DFT results

* Cu1 Ni2 O4 (Fd-3m): GGA-PBE density of states within about 0.4 eV of the Fermi level 0.521 states/eV per atom, spin polarisation near the Fermi level 62.28 %, largest spin moment on one atom 0.421 μB
* C, substitutional P impurity in a sheet, 1 in 32: DFT-LDA (remark: doubtful: the moment doesn't fit the electron count, so bands are partly filled on this k-mesh) net spin moment of the cell 0.767 μB, largest spin moment on one atom 0.047 μB
* tetragonal ZrAl3 (1 0 0) surface, 10.0 Å film: EAM (force field) surface energy 1.0 J/m2
* Mo5 Nb1 (0 1 0) surface (Cmmm), 6.7 Å film: GGA-PBEsol work function 4.8 eV
* ZnTa2O6 (C2), (001) surface, 5.8 Å film: GGA-PBE ionization energy 5.9 eV
* rock-salt TaC, B atom occupying a C lattice site, 1 in 16: GGA-PBE lattice constant a 4.482 Å, mean distance from the doped site to its 6 nearest neighbours 2.247 Å, change in volume per atom 0.524 %
* S1 Sn1 (0 1 0) surface (Pnma), 6.0 Å film: HSE06@PBE computed band gap 1.1 eV; vs measured: bulk S1 Sn1 (herzenbergite, Pnma): band gap = 1.1 eV (indirect)
* InAl3 (P63/mmc): RPBE (remark: doubtful: it includes the strain energy of another functional's geometry) energy of formation 0.2 eV/atom
* Pb2 Pd1 (I4/mcm), Ag atom occupying a Pd lattice site, 1 in 8: WC (remark: doubtful: it includes the strain energy of another functional's geometry) substitution energy 0.6 eV
* Na4 S4 Sn1 (0 0 1) surface (P-42_1c), 3.5 Å film: GGA-PBE ionization energy 5.6 eV
* Al2 Pt1 Ru1 (Fm-3m), Au atom occupying a Pt lattice site, 1 in 8: GGA-PBEsol substitution energy 2.0 eV
* Se5 Te4 (P1): GGA-PBE (remark: doubtful) hole mass (harmonic mean over directions) 0.294 m_e
* Co2 Fe1 Ni2 (1 0 0) surface (C2/m), 7.1 Å film: GGA-PBEsol mean distance to the nearest neighbour 2.383 Å, distance between the film's outermost nuclei 6.153 Å, shortest distance between two atoms 2.362 Å
* La1 O1 S1 (1 1 0) surface (Cmce), 5.4 Å film: DFT-LDA (remark: doubtful: it includes the strain energy of another functional's geometry) surface energy 1.2 J/m2
* Si2CGe (P3m1), neutral Si vacancy (site 1 of 6), 36-atom cell, from the pure elements: PET-OMat-S (machine-learned potential) defect formation energy -1.6 eV
* C5 Hf6 (C2/m): PET-MAD-S 1.6 (machine-learned potential) volume 14 Å³/atom
* Al4 Ta1 Ti1 (0 1 0) surface (Amm2), 5.8 Å film: GGA-PBE work function 4.3 eV
* Pb3 S1 Se1 Te1 (I4mm): GGA-PBEsol lowest optical phonon at the zone centre (negative if imaginary) -44.83 cm⁻¹
* rock-salt LiCl (Fm-3m), (110) surface, 3.6 Å film: PBE+D3(BJ) ionization energy 7.1 eV
* Al1 Ga4 In1 P6 (P3m1), neutral P monovacancy (site 1 of 6), 36-atom cell: GGA-PBE (remark: doubtful: the moment doesn't fit the electron count, so bands are partly filled on this k-mesh) net spin moment of the cell 0.885 μB, largest spin moment on one atom 0.137 μB
* Al4 Ge1 O8 (0 0 1) surface (C2/m), 15.1 Å film: GGA-PBEsol ionization energy 6.7 eV
* 3R-ZrCl2, 2D sheet, 1 layer: DFT-LDA (remark: doubtful: it includes the strain energy of another functional's geometry) energy of formation -2.0 eV/atom
* rock-salt TiC (Fm-3m): GGA-PBE density of states within about 0.2 eV of the Fermi level 0.150 states/eV per atom, mean Fermi velocity 5.677 10⁵ m/s
* Os (P63/mmc), under +1.5% of biaxial strain in the (0001) plane: r2SCAN meta-GGA density of states within about 0.4 eV of the Fermi level 0.558 states/eV per atom
* Mg2 O8 Si1 Sn1 Zn2 (Imm2): rigid-ion Morse (force field) transverse speed of sound in a polycrystal 3.216 km/s, elastic Debye temperature 489.2 K
* Al1 Sb1 (1 1 0) surface (F-43m), 10.9 Å film: RPBE+D3 (remark: doubtful: it includes the strain energy of another functional's geometry) surface energy 0.7 J/m2
* TiSnSe4 (Imma), (110) surface, 8.0 Å film: r2SCAN meta-GGA (remark: doubtful: it includes the strain energy of another functional's geometry) surface energy 0.3 J/m2
* SnGe4C (P3m1), Ga substituting for Sn, 1 in 4: DFT-LDA substitution energy -0.8 eV
* ordered Ge0.5Sn0.5O2 (1 0 0) surface (Cmmm), 9.8 Å film: HSE06@PBE computed band gap 1.9 eV
* rock-salt LiBr: PBE0 computed band gap 7.1 eV; vs measured: band gap = 7.6 eV
* C1 Nb2 (10-10) surface (P-3m1), 8.1 Å film: GGA-PBEsol density of states within about 0.2 eV of the Fermi level 0.879 states/eV per atom
* alpha-Ti (P63/mmc), Sc substituting for Ti, 1 in 36: PBE+rVV10L density of states within about 0.4 eV of the Fermi level 1.258 states/eV per atom